Computed values

Compound, Symmetry, Case, observed, Method, Remark, Result
CuZnO2, P-6m2, -, -, PBE, -, lattice parameter a 3.511 Å; lattice parameter c 4.308 Å; mass density 5.809 g/cc; ⟨dNN⟩ 2.027 Å
intermetallic LaAg2, P6/mmm, -, -, r2SCAN, -, mass density 7.914 g/cc; ⟨dNN⟩ 2.953 Å; lattice parameter a 4.779 Å; lattice parameter c 3.761 Å; average distance from the Ag site to its 3 nearest neighbors 2.759 Å
intermetallic Zr3Mn3Sn2, P-6m2, -, -, MACE-MPA-0 (machine-learned potential), -, shear modulus (VRH average) 17.19 GPa; E_Hill 47.41 GPa; elastic stiffness coefficient c11 88.79 GPa; elastic stiffness coefficient c12 72.40 GPa; elastic stiffness coefficient c13 40.92 GPa; elastic stiffness coefficient c33 103.5 GPa
In2GaAlSe6, P-6m2, -, -, SCAN, -, calculated energy gap 0.00 eV
epsilon-TiH2, I4/mmm, -0.8% biaxial strain parallel to (001), -, r2SCAN, -, density of states within about 0.2 eV of the Fermi energy 0.390 states/eV per atom; average Fermi velocity 2.456 10⁵ m/s; strain energy 0.759 meV atom⁻¹; mean in-plane stress (negative in compression) -1.426 GPa
tin silicide SnSi11, P-4m2, +2% biaxial strain parallel to (001), -, HSE06, -, calculated min. direct gap 0.738 eV
silver selenide AgSe3, P4/mmm, -, -, PET-OMAD-S (machine-learned potential), -, elastic stiffness coefficient c44 1.22 GPa; polycrystalline Poisson's ratio ν (Hill average) 0.391
ordered GaSb0.25As0.75, P3m1, -, -, PET-OMat-S (machine-learned potential), -, V/N 25.4 Å³/atom
MgZn4O5, P63mc, -, -, mBJ, -, harmonic average of the effective mass of holes over crystal directions 1.467 m0
wurtzite InN, P63mc, -2.25% biaxial strain in the (10-10) plane, "unstrained InN (wurtzite, P63mc): a = 3.54, c = 5.74 Å, density 6.916 g/cm³ (X-ray density)", PBE, -, lattice parameter c 5.647 Å; mass density 6.875 g/cc; ⟨dNN⟩ 2.161 Å; minimum distance from N to its nearest neighbors 2.161 Å; longest N–X distance (X = first-shell neighbor) 2.167 Å; out-of-plane strain ε⊥ for the (10-10) orientation 1.985 %
LiAu2PbSn2, R3m, -, -, PBEsol, -, density of states within about 0.2 eV of the Fermi energy 0.477 states/eV per atom
lonsdaleite Ge, -, uniaxial strain ∥ [11-20]: -1.5%, -, r2SCAN, -, frequency of the lowest Γ-point optical mode (negative values denote imaginary frequencies) 55.43 cm-1
intermetallic Ag3Zn3AlSn, Pm, in the Ag3Zn3InSn lattice, -, LDA, doubtful, density of states within about 0.2 eV of the Fermi energy 0.312 states/eV per atom
Cd4Zn2S5Te, P3m1, external pressure of 1 GPa, -, PET-OMAD-S (machine-learned potential), -, V/N 23.9 Å³/atom
intermetallic Gd3Ni6Al2, Im-3m, -, a = 8.974 Å (diffraction), PBE+U, -, lattice parameter a 8.971 Å
moncheite (PtTe2), -, -, -, optB86b-vdW, -, density of states within about 0.2 eV of the Fermi energy 0.438 states/eV per atom